optB86b-vdW gives tetragonal Hf2InMo [P4/mmm] (at 4 GPa) a calculated band gap of 0.00 eV. DFT-HSE06 predicts that monoclinic Au2BaBi2 [P2_1/m] (on the lattice of BaAu2Sb2) has a calculated band gap of 0.00 eV. BLYP+D3 predicts that tetragonal MgNa2Sb2Zn [P-4m2] has a calculated band gap of 0.44 eV. DFT-r2SCAN gives cubic NiPt3Sb4Sc4 [P-43m] a calculated band gap of 0.38 eV. DFT-HSE06 predicts that Na2YSbTe4 [P2/m] has a calculated band gap of 1.41 eV. DFT-HSE06 predicts that tetragonal BaN2Zr [P4/nmm] (at 12 GPa) has a calculated band gap of 1.92 eV. Experimentally, BaN2Zr (P4/nmm) at ambient pressure has a band gap of 1.97 eV (polycrystal, optical absorption edge). DFT-HSE06 predicts that rhombohedral AsCsLi2 [R-3m] has a calculated band gap of 1.20 eV. PBE0 predicts that tetragonal Si7Sn [I-42m] (at 2 GPa) has a calculated band gap of 1.58 eV. TASK gives wurtzite-derived Mg2SbN3 [Cmc21] a calculated band gap of 2.75 eV. DFT-HSE06 predicts that tetragonal AsMgNaO4 [I-4] (at 20 GPa) has a calculated band gap of 6.33 eV. DFT-HSE06 gives cubic F6TiZn [Fm-3m] (+3% biaxial strain in the (001) plane) a calculated band gap of 6.66 eV. DFT-HSE06 predicts that cubic AlB3N4 [P-43m] has a calculated band gap of 4.97 eV. DFT-HSE06 predicts that orthorhombic Ir2MoTi3 [Cmmm] (-1% biaxial strain in the (001) plane) has a calculated band gap of 0.00 eV. DFT-HSE06 predicts that TlNbO4 [Pnc2] has a calculated band gap of 3.39 eV. HSE12s+SOC predicts that cubic CaIr2La [Fm-3m] has a calculated band gap of 0.00 eV. DFT-HSE06 predicts that orthorhombic Ca2Pd2Sn [Immm] has a calculated band gap of 0.00 eV.